Calculated properties

| compound | symmetry | system | method | remark | E_vac − E_CBM [eV] | expt. |
|---|---|---|---|---|---|---|
| AlN (aluminum nitride) | - | neutral vacant nitrogen site in a sheet, 32-atom supercell | r2SCAN | - | 2.4 | - |
| wurtzite ZnTe | P63mc | (10-10) surface, 3.8 Å film | PBE0@PBE | - | 2.7 | ZnTe (F-43m): electron affinity = 3.5 eV (approximate value) |
| BiTlSeTe | R3m | (11-20) surface plane, film 6.6 angstroms in thickness | HSE06@PBE | - | 4.0 | - |
| LiBSe2 | P3m1 | (11-20) surface, 3.5 Å film | LDA | - | 3.6 | - |
| alpha-lead monoxide | - | sheet, 2-layer slab | HSE06@PBE | - | 2.2 | - |
| β-gallium(III) oxide | - | (1 0 0) surface plane, film 17.9 angstroms in thickness | PBE+D3(BJ) | - | 5.0 | electron affinity = 4 eV (single crystal, (100) face, photoemission spectroscopy) |
| BiSbSTe₂ | Pm | (0 1 0) surface plane, film 14.7 angstroms in thickness | LDA | - | 4.6 | - |
| AlGaP₂ | R3m | (11-20) surface plane, film 7.8 angstroms in thickness | HSE06@PBE | - | 4.0 | - |
| thortveitite-type Mg2As2O7 | C2/m | (110) surface, 15.3 Å film | PBE+D3(BJ) | - | 4.5 | - |
| zinc-blende gallium(III) nitride | - | (1 1 0) surface plane, film 4.8 angstroms in thickness | vdW-DF | - | 4.4 | GaN (wurtzite, P63mc): electron affinity = 4.1 eV (298 K) |
| HfSSe | R3m | sheet, 4-layer slab | PBE+D3(BJ) | doubtful | 6.3 | - |
| AlGa₂In₂P₅ | Imm2 | (0 1 0) surface plane, film 4.0 angstroms in thickness | PBEsol | - | 3.8 | - |
| AlSb (aluminum antimonide) | - | (1 1 0) surface plane, film 13.1 angstroms in thickness | PBE+D4 | - | 4.3 | electron affinity = 3.65 eV (single crystal, (110) face, photoelectric threshold minus gap) |
| SnZrBa₂P₂Cl₂ | - | sheet | HSE06 | doubtful | 2.9 | - |
| InGa2Sb3 | P3m1 | (11-20) surface, 4.4 Å film | revPBE+D3 | - | 3.4 | - |
| Hg₃AsSe₃SI | P6₃mc | sheet, 1L | HSE06@PBE | doubtful | 3.6 | - |
| MnSeO3 | Pnma | (100) surface, 9.0 Å film | LDA | not the ground state | 4.6 | - |
| tolbachite (cupric chloride) | - | sheet, 1L | r2SCAN+D3(BJ) | - | 6.3 | - |
| GaNbO₄ (gallium niobate) | Cmmm | (0 1 0) surface plane, film 10.0 angstroms in thickness | PBEsol | - | 5.6 | - |
| rhombohedral germanium monotelluride | - | (11-20) surface plane, film 6.2 angstroms in thickness | HSE06@PBE | - | 4.1 | GeTe (R3m): electron affinity = 4.2 eV (2e+20 carriers per cm³, from Al-Al2O3-GeTe junction, tunnelling) |
| GeSiO₄ | Cmmm | (0 1 0) surface plane, film 12.3 angstroms in thickness | r2SCAN | - | 5.2 | - |
| Ge₂Sn | P-3m1 | (10-11) surface plane, H-terminated 3.5 Å slab | PBE | - | 4.4 | - |
| Y₂O₃ (yttria) | R-3c | (0001) surface plane, film 5.1 angstroms in thickness | PBE | - | 1.3 | Y2O3 (Ia-3): electron affinity = 1.84 eV |
| NbGaS₂Se₂ | Pm | sheet, 2-layer slab | r2SCAN+D3(BJ) | doubtful | 5.4 | - |
| anatase TiO2 | I41/amd | (110) surface, 6.7 Å film | r2SCAN+rVV10 | - | 4.2 | TiO2 (anatase, I41/amd): electron affinity = 3.9 eV |
| W₂S₃Se | Cm | sheet, 1L | HSE06 | doubtful | 3.3 | - |
| In2Ga3As5 | R3m | (11-20) surface, 8.2 Å film | PBE | - | 3.7 | - |
| KSbS₂ | C2/c | (0 0 1) surface plane, film 5.9 angstroms in thickness | HSE06@PBE | - | 3.2 | - |
| ZnSnO3 | C2/m | (001) surface, 5.9 Å film | PBE+D3(BJ) | - | 5.3 | - |
| ZrMgN₂ | R-3m | (11-20) surface plane, film 6.4 angstroms in thickness | r2SCAN+rVV10 | - | 2.2 | - |
| ZnHg₂S₂Se | P3m1 | (11-20) surface plane, film 4.2 angstroms in thickness | PBE | - | 4.2 | - |
| HfTiN2Cl2 | Pmm2 | sheet, 1 layer | PBE+D3(BJ) | doubtful | 5.0 | - |